Crystal	Space group	Functional	Remark	Result	observed
CuGeO3	P42/nmc	r2SCAN+U+rVV10	-	highest magnetic moment on any atom 0.73 Bohr magnetons; saturation magnetic polarisation Js 0.00 T; energy of the lowest non-ferromagnetic order relative to the ferromagnetic state -13 meV per magnetic atom	-
monoclinic MnFeSi₂Te₂	C2/m	DFT (r2SCAN)	-	highest magnetic moment on any atom 4.24 Bohr magnetons; saturation magnetic polarisation Js 0.50 T; absolute value of the spin polarization at EF 50 %; energy of the lowest non-ferromagnetic order relative to the ferromagnetic state 4 meV per magnetic atom	-
rhombohedral Mg₂Ni₃Pt	R3̄m	DFT (r2SCAN)	the magnetic order is undecided	highest magnetic moment on any atom 0.46 Bohr magnetons; saturation magnetic polarisation Js 0.15 T; absolute value of the spin polarization at EF 49 %; energy of the lowest non-ferromagnetic order relative to the ferromagnetic state 2 meV per magnetic atom	-
monoclinic NaLi₃Rh₂O₆	C2/m	DFT (r2SCAN)	the magnetic order is undecided	highest magnetic moment on any atom 0.52 Bohr magnetons; saturation magnetic polarisation Js 0.20 T; absolute value of the spin polarization at EF 100 %; energy of the lowest non-ferromagnetic order relative to the ferromagnetic state 4 meV per magnetic atom	-
Heusler Co2NbAl	Fm-3m	DFT (r2SCAN)	-	highest magnetic moment on any atom 1.20 Bohr magnetons; saturation magnetic polarisation Js 0.45 T; absolute value of the spin polarization at EF 100 %; energy of the lowest non-ferromagnetic order relative to the ferromagnetic state 125 meV per magnetic atom	ordered moment = 0.67 μB (for Co), saturation moment per atom = 0.3375 μB
monoclinic Co₈Ge₇B	Pm	DFT (r2SCAN)	-	highest magnetic moment on any atom 0.93 Bohr magnetons; saturation magnetic polarisation Js 0.00 T; absolute value of the spin polarization at EF 0.00 %; energy of the lowest non-ferromagnetic order relative to the ferromagnetic state -13 meV per magnetic atom	-
rhombohedral AlRhO₂	R3̄m	DFT (r2SCAN)	the magnetic order is undecided	highest magnetic moment on any atom 0.29 Bohr magnetons; saturation magnetic polarisation Js 0.11 T; absolute value of the spin polarization at EF 63 %; energy of the lowest non-ferromagnetic order relative to the ferromagnetic state 0.0 meV per magnetic atom	-
orthorhombic Rb₁₂Na₅MoBi₅Cl	Amm2	r2SCAN+rVV10	the magnetic order is undecided	highest magnetic moment on any atom 3.10 Bohr magnetons; saturation magnetic polarisation Js 0.06 T; energy of the lowest non-ferromagnetic order relative to the ferromagnetic state -1 meV per magnetic atom	-
rhombohedral TaVC₂	R3̄m	DFT (r2SCAN)	-	highest magnetic moment on any atom 0.58 Bohr magnetons; saturation magnetic polarisation Js 0.00 T; absolute value of the spin polarization at EF 0.00 %; energy of the lowest non-ferromagnetic order relative to the ferromagnetic state -12 meV per magnetic atom	-
monoclinic Hg₈VMo₇O₃₂	P2	DFT (r2SCAN)	the magnetic order is undecided	highest magnetic moment on any atom 0.41 Bohr magnetons; saturation magnetic polarisation Js 0.02 T; energy of the lowest non-ferromagnetic order relative to the ferromagnetic state 0.0 meV per magnetic atom	-
InCrO3	P21/c	r2SCAN+U	the magnetic order is undecided	highest magnetic moment on any atom 2.48 Bohr magnetons; saturation magnetic polarisation Js 0.62 T; energy of the lowest non-ferromagnetic order relative to the ferromagnetic state 0.4 meV per magnetic atom	InCrO3 (Pnma): ordered moment = 2.5 μB (for Cr, 1.5 K, neutron powder diffraction)
trigonal Ti₂FeCo₃GaGe	P3m1	DFT (r2SCAN)	-	highest magnetic moment on any atom 2.14 Bohr magnetons; saturation magnetic polarisation Js 0.00 T; absolute value of the spin polarization at EF 0.00 %; energy of the lowest non-ferromagnetic order relative to the ferromagnetic state -34 meV per magnetic atom	-